formula, space group, system, theory, remark, result, experimental value
ordered W0.5Mo0.5N, "Pmm2, #25", "(110)-oriented surface, 7.0 Å film", LDA, doubtful: it includes the strain energy of another functional's geometry, surface energy per unit area 2.4 J/m², -
Pd2Pt2GeSi3, Pm, "neutral Pd vacancy (next to 2 Ge, 4 Pt and 4 Si), 32-atom cell", r²SCAN, -, density of electronic states g(E) within roughly 0.4 eV on either side of the Fermi level 0.264 states/eV per atom, -
Pt4Tl2Bi3I3, "Cm, #8", "two-dimensional (2D) nanosheet, 2 layers", r2SCAN+D3(BJ), -, average nearest-neighbor distance 2.754 angstrom; vertical distance between the top and bottom atoms 9.553 angstrom; avg. interlayer spacing 6.100 angstrom, -
Au3Mg2, "P-3m1, #164", -, EAM (force field), doubtful: it relaxed to a cell whose proportions differ from the given one's by over 8%, volume 21 Å³ per atom, -
AuPt, -, "(110)-oriented film, about 8 Å thick, with Al for the outermost Au", GGA-PBE, -, density of electronic states g(E) within roughly 0.2 eV on either side of the Fermi level 0.420 states/eV per atom, -
rock-salt PbTe, "Fm-3m, #225", -, GGA-PBE, -, calculated VBM–CBM gap 0.8 eV, "band gap 0.31 eV (cubic, 298 K)"
GaP, "R-3m, #166", "neutral point defect H_i, 28-atom cell, Ga-rich", LDA, doubtful: it includes the strain energy of another functional's geometry, defect formation enthalpy ΔHf 0.9 eV, -
Li2RhPtGa4, "R-3m, #166", "point defect In_Ga (14-fold site), under +2% of biaxial strain in the (0001) plane ({111} on the underlying cubic axes), 1 in 16", vdW-DF-C09, doubtful: it includes the strain energy of another functional's geometry, ΔE_sub 0.3 eV, -
MoSeTe, "P-3m1, #164", "neutral point defect F_i, 24-atom cell, from the pure elements", PET-MAD-S 1.6 (machine-learned potential), doubtful: it includes the strain energy of another functional's geometry, defect formation enthalpy ΔHf -0.7 eV, -
S, "Pm-3m, #221", -, GGA-PBE, -, volume 17 Å³ per atom, S (Fddd): volume 25.52 Å³/atom (diffraction)
CrWB2, "Amm2, #38", -, SevenNet-l3i5 (machine-learned potential), -, volume 10 Å³ per atom, -
BN, -, "point defect O_N in a sheet, 1 in 16", GGA-PBE, -, net μ_spin per cell 1 μB; maximum atom-resolved spin moment 0.077 μB, -
B1 LiCl, -, -, GW (G₀W₀@PBE), -, calculated VBM–CBM gap 8.7 eV, "band gap 9.4 eV (rock salt, mostly low-temperature values)"
MgLuIn3Ga3, "P-4m2, #115", "neutral point defect V_Mg, 32-atom cell, from the pure elements", PBE+D4, doubtful: it includes the strain energy of another functional's geometry, defect formation enthalpy ΔHf 0.3 eV, -
SnGeSeTe, "R3m, #160", -, GGA-PBE, -, ΔEf -0.3 eV atom⁻¹, -
HfPtSi, F-43m, "Co substituting for Pt, 25% Co", GGA-PBEsol, -, calculated max. energy gap near EF 1.067 eV; calculated energy of the lowest unoccupied state relative to the highest occupied state 0.000 eV, -